Simulation summary

| Crystal | Symmetry | Case | Functional | Remark | Volume [Å³/atom] | experimental value |
|---|---|---|---|---|---|---|
| Br4 Cl2 In1 Rb1 Sn1 | C2 | - | WC | - | 37.2 | - |
| Ba1 Cu1 Ge2 | R-3m | - | r2SCAN | - | 22.9 | - |
| Al1 Ga1 Mn1 | P42/mmc | - | r2SCAN | doubtful | 16.2 | - |
| Mo1 Nb5 | Cmmm | - | OFR2 | - | 17.2 | - |
| NaInGa2S4 | I4/m | - | MS1 | - | 24.2 | - |
| η-Mn3N2 | I4/mmm | - | r2SCAN | - | 10.6 | - |
| Ga1 La2 Si2 | Immm | - | PET-MAD-S 1.6 (machine-learned potential) | - | 23.6 | - |
| Ba1 P1 Rb1 | P63/mmc | - | AM05 | - | 32.3 | - |
| Hf1 Pt2 S3 Se3 | P3m1 | - | vdW-DF | - | 23.4 | - |
| Nb2TiAu2 | I4/mmm | - | r2SCAN | - | 17.4 | - |
| Ni1 Ta5 | P2/m | - | r2SCAN | - | 16.8 | - |
| InGa3P3Sb | P3m1 | - | sX-LDA | - | 23.2 | - |
| Al1 Cd1 Sb1 Se1 | R3m | -1% biaxial strain in the (0001) plane | MS2 | - | 28.3 | - |
| Al1 Cs1 Si1 | P-6m2 | - | r2SCAN | - | 32.7 | - |
| D019 Ti3Ga | P63/mmc | - | r2SCAN | - | 16.2 | volume = 16.54 Å³/atom (diffraction) |
| TaNbPt2S6Se2 | Cm | - | HSE06+D3(BJ) | - | 18.1 | - |